First-principles data

WMoIrCo$_4$Cu (space group #6) by DFT-PBEsol -> formation energy -0.1 eV per atom
CdZn5S3Se3 (space group P3m1) by DFT (LDA) (remark: doubtful: it includes the strain energy of another functional's geometry) -> formation energy -0.7 eV per atom
Na$_2$SeO$_4$ (sodium selenate) (space group #70) by DFT (r2SCAN) -> formation energy -1.5 eV per atom [measured: formation enthalpy -258 kcal/mol (298 K)]
MgCd$_2$ZnTe$_4$ (space group #82) by DFT-PBE -> formation energy -0.6 eV per atom
Li$_2$TaSbO$_6$ (space group #148) by PW91 (remark: doubtful: it includes the strain energy of another functional's geometry) -> formation energy -2.3 eV per atom
HfCoNiSi$_2$ (space group #119) by DFT-PBE (remark: doubtful: it includes the strain energy of another functional's geometry) -> formation energy -0.7 eV per atom
Li$_2$CaAg$_3$ (space group #164) by PBE+D3(BJ) (remark: doubtful: it includes the strain energy of another functional's geometry) -> formation energy -0.2 eV per atom
baddeleyite (zirconia) by DFT-PBEsol (remark: doubtful: it includes the strain energy of another functional's geometry) -> formation energy -3.6 eV per atom [measured: formation enthalpy -258.2 kcal/mol (baddeleyite)]
HfTiN2Cl2 (space group P21/m) by r2SCAN+rVV10 (remark: doubtful: it includes the strain energy of another functional's geometry) -> formation energy -2.0 eV per atom
ordered PtSi$_{0.25}$Ge$_{0.75}$ (space group #6) by DFT (r2SCAN) -> formation energy -0.5 eV per atom
Pt$_3$Au (space group #221) by DFT-PBE -> formation energy 0.1 eV per atom
Ta$_3$Nb$_3$CN$_5$ (space group #99) by DFT-PBEsol -> formation energy -1.1 eV per atom
ordered Ge$_{0.3}$Si$_{0.7}$ (space group #8) by rVV10 (remark: doubtful: it includes the strain energy of another functional's geometry) -> formation energy 0.0 eV per atom
Ni$_4$AgCuSnSb (space group #119) by PET-OMat-S (machine-learned potential) -> formation energy -0.1 eV per atom
L12 AuTi$_3$ by DFT-PBE -> formation energy -0.2 eV per atom
ordered In0.5Ga0.5AlO3 (space group Cm, #8) by SevenNet-l3i5 (machine-learned potential) -> formation energy -2.3 eV per atom
InTe (space group C2/m) by DFT-PBE (remark: doubtful: it includes the strain energy of another functional's geometry) -> formation energy -0.3 eV per atom [measured: InTe (I4/mcm): formation enthalpy -71.2 kJ/mol (298.15 K, direct synthesis in a calorimetric bomb)]
Sc$_4$Y$_2$AlGaN$_8$ (space group #69) by DFT-PBEsol -> formation energy -1.6 eV per atom
In$_2$GaB$_3$N$_3$P$_3$ (space group #157) by MS2 (remark: doubtful: it includes the strain energy of another functional's geometry) -> formation energy -0.3 eV per atom
Hf2Ni2Al (space group P4/mbm) by DFT-PBE -> formation energy -0.6 eV per atom
CrB-type vanadium monoboride by DFT (LDA) (remark: doubtful: it includes the strain energy of another functional's geometry) -> formation energy -0.9 eV per atom [measured: formation enthalpy -33.1 kcal/mol (298 K)]
TiNb$_2$Co$_9$ (space group #65) by DFT-PBE -> formation energy -0.2 eV per atom
MoGeSi (space group #11) by DFT (LDA) (remark: doubtful: it includes the strain energy of another functional's geometry) -> formation energy -0.4 eV per atom
Bi$_2$Sb$_2$Se$_3$Te$_3$ (space group #12), 2D slab, 1L nanosheet by MACE-MPA-0+D3(BJ) (machine-learned potential) -> formation energy -0.2 eV per atom
SnGeSi$_6$O$_{16}$ (space group #5) by DFT (r2SCAN) -> formation energy -2.7 eV per atom
Cs$_2$PbSnI$_4$Br$_2$ (space group #47) by revPBE+D3(BJ) -> formation energy -1.6 eV per atom
Ca$_2$TiSnO$_6$ (space group #146) by DFT-PBEsol -> formation energy -2.8 eV per atom
AlIn$_5$P$_2$As$_3$Sb (space group #8) by PET-MAD-S 1.6 (machine-learned potential) -> formation energy -0.4 eV per atom
MgTa$_2$O$_6$ (magnesium tantalate) (space group #136) by RPBE (remark: doubtful: it includes the strain energy of another functional's geometry) -> formation energy -2.7 eV per atom
PbSnS$_2$ (space group #166) by DFT-PBEsol (remark: doubtful: it includes the strain energy of another functional's geometry) -> formation energy -0.5 eV per atom
Ru2CoCuAl8 (space group P4/mmm) by PET-OMat-S (machine-learned potential) -> formation energy -0.4 eV per atom
Nb$_2$MoWS$_4$Se$_4$ (space group #6) by rev-vdW-DF2 -> formation energy -0.9 eV per atom